## Ni3MoGe2Si2 (Pm)
MACE-MPA-0 (machine-learned potential) results
bulk modulus: 142 GPa

## AgWK2Cl6 (Fm-3m)
PET-MAD-S 1.6 (machine-learned potential) results
bulk modulus: 32 GPa

## TiBi2PbO6 (R3)
MACE-MPA-0+D3(BJ) (machine-learned potential) results
bulk modulus: 78 GPa

## simple cubic Ge (Pm-3m)
GFN1-xTB (tight binding) results
bulk modulus: 100 GPa
measured: Ge (Fd-3m): bulk modulus = 77.2 GPa (isothermal)

## Sc8P3I3 (C2/m)
PBE results
bulk modulus: 48 GPa

## β-Si3N4 (P63/m), started as P63/m
PET-OMAD-S (machine-learned potential) results
bulk modulus: 236 GPa
measured: bulk modulus = 270 GPa (equation of state)

## HgCd2STe2 (P3m1)
Stillinger-Weber (force field) results
bulk modulus: 48 GPa

## CdAs2O6 (P-31m)
PBE results
bulk modulus: 129 GPa

## Y3LaSi6N8O6 (Cm)
MACE-MPA-0 (machine-learned potential) results
bulk modulus: 165 GPa

## InBP2 (R3m)
PET-OMat-S (machine-learned potential) results
bulk modulus: 81 GPa

## Ca2SrTi3O9 (Amm2)
rigid-ion Morse (force field) results
remark: doubtful
bulk modulus: 175 GPa

## HgCd2SSe2 (I-4m2)
r2SCAN results
bulk modulus: 54 GPa